Compound, Symmetry, Case, Functional, Remark, Result, measured
CoAu8, I4/mmm, "(100) surface, 13.0 Å film", PBEsol, not the ground state; doubtful, surface energy 1.27 J m-2, -
Au4InSnSb2, I4/mmm, -, r2SCAN, -, density of states N(E) averaged over approximately EF ± 0.4 eV 0.449 states/eV per atom, -
MgNiO3(001) surface, Pnma, 7.3 Å film, PBEsol+DMFT, -, maximum long-time d-shell magnetic moment in the paramagnetic phase 0.058 μ_B; max. instantaneous d moment 1.244 μ_B, -
LaIn, -, "(110)-oriented film, about 14 Å thick, with Ag for the outermost In", PBEsol, -, workfunction 3.06 eV, -
YInSe3, R3m, -, PET-MAD-S 1.6+D3(BJ) (machine-learned potential), -, bulk modulus 35 GPa, -
ScRu6P4, P-6m2, -, HSE06, -, density of states N(E) averaged over approximately EF ± 0.4 eV 0.302 states/eV per atom, -
CrRu3, P63/mmc, -, r2SCAN+rVV10, -, volume per atom 13.0 Å3/atom, -
Ba3CoC4, P-1, -, HSE06, -, theoretical energy band gap 0.00 eV, -
TaMoN, P4/nmm, -, PBEsol, -, unit-cell edge length a 3.065 Å; c lattice constant 7.751 Å, "a = 3.081, c = 7.8 Å (Z phase, filled θ-CuTi type)"
Pb2Sn3HgTe6, P-1, -, PBEsol, -, density of states N(E) averaged over approximately EF ± 0.4 eV 0.321 states/eV per atom, -
Hg3SSe2, Cmc21, -, HSE06, -, formation enthalpy -0.27 eV per atom, -
NaSe2, I-42d, "substitutional bismuth impurity at the selenium site (Bi_Se) (4-fold site), 1 in 32", HSE06, doubtful: it includes the strain energy of another functional's geometry, energy of substitution 1.26 eV, -
RuIn2, P4/mmm, "neutral indium vacancy (V_In), 24-atom cell, In-rich", r2SCAN+D3(BJ), -, formation energy E_f 2.42 eV, -
CdZn7Te8, Cm, "substitutional aluminum impurity at the zinc site (Al_Zn) (site 6 of 7), 1 in 21", PET-MAD-S 1.6 (machine-learned potential), -, energy of substitution 0.34 eV, -
Cd5Se2STe2, Imm2, -, SevenNet-l3i5+D3(BJ) (machine-learned potential), -, polycrystalline shear wave velocity 1.474 km s⁻¹; θD^el 159.2 K, -
BaCoSi2, -, "(100)-oriented film, about 10 Å thick (on the ordered crystal's own axes)", AM05, -, workfunction 2.59 eV, -
NaScP2S6, Fdd2, "Zr substituting for Sc, 1 in 4", r2SCAN+D3(BJ)-ATM, -, net magnetic moment of the simulation cell (spin only) 1 μ_B; highest spin moment of any atom 0.496 μ_B, -
PtNi3CuAl3, P4mm, "Pd substituting for Pt, 1 in 4", r2SCAN, -, unit-cell edge length a 2.886 Å; c lattice constant 11.65 Å; avg. dopant–NN distance (14 neighbors) 2.748 Å; change in average atomic volume -0.093 %, -
MgHg2Te3, Cc, -, HISS, -, theoretical energy band gap 1.32 eV, -
InSn, Pmmn, "(001) surface, 13.4 Å film", rev-vdW-DF2, doubtful: it includes the strain energy of another functional's geometry, surface energy 0.53 J m-2, -
Ge2Si, C2221, "neutral Ge interstitial, 24-atom cell", HSE06, -, theoretical electronic gap between occupied and empty levels 0.000 eV, -
Rb2Cd5As4, Cmcm, -, r2SCAN, -, unit-cell edge length a 12.50 Å; lattice constant b 7.637 Å; c lattice constant 12.56 Å, "a = 12.432, b = 7.587, c = 12.507 Å (200 K, diffraction, on the paper's own axes)"
Mo5Se9Te, Cm, -, rev-vdW-DF2, -, formation enthalpy -0.63 eV per atom, -
Zr2PtGa3, P63/mmc, "neutral Pt vacancy, 36-atom cell", optB88-vdW, -, density of states N(E) averaged over approximately EF ± 0.4 eV 0.786 states/eV per atom, -
BaBiO3, P-1, "Se substituting for Bi (site 2 of 2), 1 in 6", PBEsol, -, energy of substitution 1.13 eV, -
Li2SrSnSe4(100) surface, I-42m, 10.5 Å film, TASK, -, conduction band minimum below the vacuum level 3.78 eV, -
ZrTiSi2O8, I-4m2, -, MN15-L, -, median energy of optical transitions 9.001 eV, -
ScNbO4(110) surface, C2/m, 11.1 Å film, r2SCAN+D3(BJ), -, IP 7.27 eV, -
Hf4ZrFe5(101) surface, P4/mmm, 9.1 Å film, r2SCAN, -, workfunction 3.76 eV, -
Pt2Si3, P63/mmc, "substitutional lead impurity at the platinum site (Pb_Pt), 1 in 12", r2SCAN+SOC, -, energy of substitution 4.27 eV, -
Sr8AsP5, I-4, "neutral hydrogen at an interstitial site (H_i), 28-atom cell", PBEsol, -, density of states N(E) averaged over approximately EF ± 0.4 eV 0.721 states/eV per atom, -
SrAg2In5, Immm, -, BEEF-vdW, -, density of states N(E) averaged over approximately EF ± 0.2 eV 0.330 states/eV per atom, -